inverse Heusler CoMn2Ge, +3.6% uniaxial strain along [110], other dimensions held | r²SCAN | total magnetic moment per atom 1.93 μB per atom; vs lab value: unstrained CoMn2Ge (F-43m): saturation moment per atom 0.7475 μB (polycrystal, 5 K, SQUID)
In2ZnAg [R-3m], +2.4% biaxial strain in the (0001) plane | LDA | DOS near E_F (about ±0.2 eV) 0.331 states/eV per atom
CGeSi3 [Imm2] | r²SCAN | average volume per atom 15.9 Å³ per atom
AlCuO2 [R3m] | r²SCAN | DOS near E_F (about ±0.2 eV) 0.353 states/eV per atom | average electron speed at the Fermi level 1.137 10⁵ m/s
CoSi4O10 [P4/ncc] | r2SCAN+rVV10 | enthalpy of formation -2.50 eV atom⁻¹
TlLi2AsS4 [I-42m] | DD-r2SCANH | calculated minimum direct band gap 2.893 eV | median photon energy of the optical transitions 7.138 eV
CuOCl [Pna21] | r2SCAN+D3(BJ) | a-axis lattice constant 10.95 Å | b lattice parameter 6.674 Å | mass per unit volume 3.705 g/cm^3 | avg. NN distance r_NN 1.930 Å
In3AgSb2Te2 [P-4m2] | vdW-DF-C09 | lowest optical phonon frequency at Γ (imaginary shown as negative) 28.54 1/cm